* monoclinic Mg$_6$ZnO$_7$ [C2/m]: PBE (remark: doubtful: it includes the strain energy of another functional's geometry) formation energy -2.5 eV/atom
* HfMoSe3Te [P3m1]: PBE density of states within about 0.2 eV of the Fermi level 0.348 states/eV per atom
* tetragonal LaPt$_2$Si$_2$ [I4/mmm]: WC density of states within about 0.2 eV of the Fermi level 0.591 states/eV per atom
* rhombohedral LiAgCl$_2$ [R$\bar{3}$m], uniaxial strain ε = -3% along [0001]: r²SCAN+rVV10 mean electron effective mass 0.40 m_e
* rhombohedral CrFeRh$_4$Ge$_2$ [R$\bar{3}$m]: PET-OMat-S (machine-learned potential) formation energy -0.3 eV/atom
* CdS [P63mc], started as P63mc: PBEsol computed band gap 1.0 eV; vs experiment: CdS (cubic, F-43m): band gap 2.41 eV
* AgIn [P-6m2], +4.5% biaxial strain in the (0001) plane: PBE (remark: without LO-TO splitting) highest zone-center phonon frequency 136 cm-1
* β-lithium gallate: revPBE (remark: doubtful: it includes the strain energy of another functional's geometry) formation energy -1.8 eV/atom
* tetragonal ordered Hg$_{0.5}$Zn$_{0.5}$ [P4/mmm]: PET-MAD-S 1.6 (machine-learned potential) elastic constant C11 50.92 GPa, elastic constant C12 39.19 GPa, elastic constant C13 42.58 GPa, elastic constant C33 165.5 GPa, elastic constant C44 6.45 GPa
* monoclinic BiNbI$_8$ [C2/m]: PET-OMat-S+D3(BJ) (machine-learned potential) lowest optical phonon at the zone centre (negative if imaginary) 22.86 cm⁻¹
* orthorhombic In$_3$AlP$_2$As$_2$ [Pmm2], (001) in-plane biaxial strain of +3%: PBE longest distance from In to its first shell of neighbours 2.672 Å, strain normal to the (001) plane -3.206 %
* hexagonal titanium dioxide [P6$_2$22], +2% biaxial strain in (10$\bar{1}$0), no Poisson relaxation: GFN1-xTB (tight binding) computed smallest direct gap 3.083 eV; vs experiment: unstrained TiO2 (anatase, I41/amd): smallest direct gap 3.98 eV (experiment quoted from earlier work)
* Sn2SiGe3 [Cm]: PBEsol volume 26 Å³/atom
* monoclinic V$_2$PAsS$_6$ [Cm]: LDA net magnetic moment 0.4 μB/atom
* Mg2Co3O5 [I-4m2]: PBEsol density 4.567 g/cm³, mean distance to the nearest neighbour 1.924 Å, lattice constant a 3.197 Å, lattice constant c 21.73 Å, mean distance from the Co site to its 4 nearest neighbours 1.911 Å
* Li2CaGeO4 [I-42m], -1.5% biaxial strain in the (001) plane, other dimensions held: PW91 (remark: doubtful) hole mass (harmonic mean over directions) 1.817 m_e
* trigonal Ta$_3$Si$_3$C$_4$Ge$_2$ [P3m1], at a pressure of 20 GPa: PBEsol computed band gap 0.0 eV
* trigonal Lu$_2$Ge$_2$O$_5$ [P$\bar{3}$m1], at a pressure of 4 GPa: r²SCAN computed band gap 0.9 eV
* hexagonal Ni$_6$BSi$_2$ [P$\bar{6}$2m], (0001) in-plane biaxial strain of -0.5%: PBEsol density of states within about 0.2 eV of the Fermi level 0.451 states/eV per atom
* orthorhombic tridymite (SiO2) [C2221], +2.25% shear strain between [001] and [010]: PBE mean distance to the nearest neighbour 1.631 Å, shortest distance from O to its first shell of neighbours 1.625 Å, longest distance from O to its first shell of neighbours 1.638 Å
* orthorhombic Ru$_3$NiCuAl$_3$ [Amm2]: MACE-MPA-0 (machine-learned potential) bulk modulus 181 GPa
* CaF2-type cobalt disilicide, (001) in-plane biaxial strain of -1.5%: PBE density of states within about 0.2 eV of the Fermi level 0.349 states/eV per atom, mean Fermi velocity 7.332 10⁵ m/s, energy relative to the unstrained cell 3.727 meV/atom, mean in-plane stress, positive in tension -3.011 GPa
* cubic CoPt [Pm$\bar{3}$m], at a pressure of 6 GPa: CHGNet 0.3.0 (machine-learned potential) (remark: without LO-TO splitting) highest zone-center phonon frequency 102 cm-1
* face-centered cubic platinum, at a pressure of 8 GPa: LAK density of states within about 0.2 eV of the Fermi level 1.765 states/eV per atom, mean Fermi velocity 4.197 10⁵ m/s